r²SCAN+rVV10 run on monoclinic Co2O(PO4) in C2/c finished: net magnetic moment μ = 0.00 Bohr magnetons per atom
HSE06 run on tetragonal Cs2K4SbP in P4/mmm finished: calculated min. direct gap = 1.87 eV
r2SCAN run on monoclinic Li2HgPd2O4 in C2/m finished: net magnetic moment μ = 0.00 Bohr magnetons per atom
HSE06 run on rhombohedral Fr2TiF6 in R-3m finished: net magnetic moment μ = 0.00 Bohr magnetons per atom
PBE run on NaFeF3 in Cmcm finished: heat of formation = -2.23 eV atom⁻¹
r²SCAN+rVV10 run on trigonal Bi2HgTe3 in P-3m1 finished: net magnetic moment μ = 0.00 Bohr magnetons per atom
PBE run on cubic CoZn in Pm-3m finished: crystal density = 8.66 g/cm^3, energy relative to competing phases = 97 meV atom⁻¹, cohesive energy = 3.02 eV atom⁻¹, DOS at the Fermi level = 1.75 per eV per atom
r²SCAN+U+rVV10 run on monoclinic barium chromate(V) in C2 finished: cell volume per atom = 15.4 Å3/atom; vs measured: Ba3Cr2O8 (R-3m): volume = 15.74 Å³/atom (diffraction)